Crystal	Space group	Case	Functional	Remark	Result	observed
orthorhombic VWN$_2$	Imm2, No. 44	+1.6% uniaxial strain parallel to [001]	DFT-PBEsol	-	N(E) within ~0.2 eV of E$_F$ 0.530 states/eV per atom; mean Fermi speed 3.800 10⁵ m/s	-
cubic Ag$_2$NiSn	Fm-3m, No. 225	at the lattice parameters of Cu$_2$NiSn	DFT-PBEsol	-	net magnetization 0.00 Bohr magnetons per atom	-
rock-salt barium sulphide	Fm-3m, No. 225	-	GW (G₀W₀@PBE)	-	calculated VBM–CBM gap 3.56 eV	band gap 3.78 eV (rock salt, indirect)
monoclinic Pb$_4$SnTe$_5$	C2/m, No. 12	-	DFT-PBEsol	-	unit-cell parameter a 15.04 Å; b 4.533 Å; lattice parameter c 11.11 Å; density 7.986 g/cm³; mean nearest-neighbour (NN) spacing 3.186 Å; conventional unit-cell parameter β 119.5 degrees	-
trigonal SrGeTeS$_6$	P-31c, No. 163	-	DFT (r2SCAN)	-	density 3.552 g/cm³; mean nearest-neighbour (NN) spacing 2.464 Å; unit-cell parameter a 6.274 Å; lattice parameter c 13.17 Å	-
ZrSiC2	P3m1	-	MACE-MPA-0 (machine-learned potential)	without LO-TO splitting	maximum zone-center phonon frequency (no LO-TO splitting) 650 cm-1	-
wurtzite zinc(II) selenide	P6$_3$mc, No. 186	ε$_{biax}$ = +1.5% in the (0001) plane	PBE0@PBE	-	calculated VBM–CBM gap 2.83 eV	unstrained ZnSe (wurtzite, P63mc): band gap 2.8 eV (0 K, direct)
zinc-blende gallium bismide	-	ε$_{biax}$ = -2% in the (110) plane	PET-MAD-S 1.6 (machine-learned potential)	-	volume 31.2 Å³ per atom	-
Si5Ge2CSn2	Imm2	at 1.5 GPa	DFT-PBEsol	-	unit-cell parameter a 3.829 Å; b 3.850 Å; lattice parameter c 27.71 Å; density 4.350 g/cm³; mean nearest-neighbour (NN) spacing 2.305 Å; minimum first-shell distance around Ge 2.356 Å	-
orthorhombic ordered AlP$_{0.75}$As$_{0.25}$	Amm2, No. 38	+2% (001) biaxial strain, out-of-plane dimension fixed	HSE06@PBE	doubtful: the step to a band edge, which was taken from another method's bands, may not hold here	calculated VBM–CBM gap 2.15 eV	-
RuCo	R-3m	-	DFT-PBE	not the ground state	net magnetization 0.55 Bohr magnetons per atom	-
monoclinic Ga$_2$Al$_2$N$_3$Sb	Pm, No. 6	-	DFT-PBEsol	-	formation energy -0.47 eV per atom	-
monoclinic ordered Zr$_{1.5}$Ti$_{0.5}$N	Pm, No. 6	ε$_{biax}$ = +2.4% in the (010) plane	DFT-PBEsol	-	N(E) within ~0.4 eV of E$_F$ 0.551 states/eV per atom; strain energy per atom 19.54 meV atom⁻¹; mean in-plane stress σ$_∥$ (positive = tensile) 8.515 GPa	-
AgGaSSe	Pc	P1 order with 50% unlike pairs	RPBE	-	electron effective mass 0.11 m0	-
rhombohedral Y$_4$InN$_5$	R-3m, No. 166	-	PET-OMat-S (machine-learned potential)	-	Hill shear modulus 96.79 GPa; VRH Young's modulus 240.0 GPa; elastic modulus C$_{11}$ 301.5 GPa; elastic modulus C$_{12}$ 90.15 GPa; elastic modulus C$_{13}$ 76.05 GPa; elastic modulus C$_{33}$ 297.5 GPa	-
trigonal SnWSeTe$_3$	P3m1, No. 156	external pressure of 3 GPa	DFT-PBEsol	-	calculated VBM–CBM gap 0.00 eV	-
ferrous selenide	-	free-standing 2D crystal	DFT (LDA)	doubtful	N(E) within ~0.2 eV of E$_F$ 0.707 states/eV per atom	-
trigonal ordered W$_{0.5}$Mo$_{0.5}$S$_{1.5}$Se$_{0.5}$	P3m1, No. 156	ε$_{biax}$ = +1% in the (0001) plane	GFN1-xTB (tight binding)	-	volume 18.0 Å³ per atom	-
tetragonal YIn$_2$AlN$_4$	I4/mmm, No. 139	external pressure of 2 GPa	MACE-MPA-0+D3(BJ) (machine-learned potential)	-	volume 12.1 Å³ per atom	-
SnPt$_2$Se$_6$	-	free-standing 2D crystal	DFT-PBEsol	-	formation energy -0.37 eV per atom	-
hexagonal boron monophosphide	P6$_3$/mmc, No. 194	-	GFN1-xTB (tight binding)	-	volume 15.7 Å³ per atom	BP (F-43m): volume 11.68 Å³/atom (diffraction)
rhombohedral FeCoO$_3$	R-3, No. 148	-	DFT-PBE	-	formation energy -1.06 eV per atom	-
rhombohedral RuCo$_3$GeSi$_3$	R3, No. 146	-	PET-OMat-S (machine-learned potential)	without LO-TO splitting	maximum zone-center phonon frequency (no LO-TO splitting) 403 cm-1	-
CsCl-type LiHg	Pm-3m, No. 221	-	PBE+D3	-	incompressibility 32 GPa	-
trigonal Ta$_2$Si$_3$C$_5$	P3m1, No. 156	+1.5% uniaxial strain parallel to [0001]	LAK	-	N(E) within ~0.2 eV of E$_F$ 0.183 states/eV per atom	-
PbSi5C2Ge4	Cm	-	PET-OMat-S (machine-learned potential)	-	Hill shear modulus 54.19 GPa; VRH Young's modulus 133.2 GPa; polycrystalline Poisson's ratio ν (Hill average) 0.229; longitudinal sound speed in the polycrystalline material 5.656 km s⁻¹; shear sound speed (polycrystalline) 3.353 km s⁻¹; Debye temperature Θ$_D$ from the average sound velocity 414.3 K	-
TiTe	F-43m	-	DFT-PBE	-	energy relative to the NiAs-type phase 459.1 meV atom⁻¹	-
rhombohedral Ti$_5$Al$_2$C$_3$	R-3m, No. 166	ε$_{biax}$ = -1.5% in the (0001) plane	DFT (r2SCAN)	-	perpendicular strain ε$_⊥$ along the (0001) normal 0.660 %	-
monoclinic Sr$_2$PbSnO$_6$	C2/m, No. 12	-	GW (G₀W₀@PBE)	-	calculated VBM–CBM gap 1.50 eV	-
trigonal PbTi$_2$SiO$_8$	P3m1, No. 156	external pressure of 4 GPa	DFT-PBEsol	doubtful	direction-averaged hole mass m$_h$ (harmonic mean) 2.515 m0	-
B1 caesium hydride	-	-	DFT-PBEsol	-	relative permittivity ε$_r$ (electronic contribution, averaged over directions) 3.297; isotropically averaged refractive index n(λ → ∞) 1.816; signed birefringence (n$_ε$ − n$_ω$) 0.000	refractive index 1.28 (at 589 nm)
tetragonal ordered Si$_{0.5}$Sn$_{0.5}$	I-4m2, No. 119	-	SCAN	-	N(E) within ~0.2 eV of E$_F$ 0.380 states/eV per atom; mean Fermi speed 13.00 10⁵ m/s	-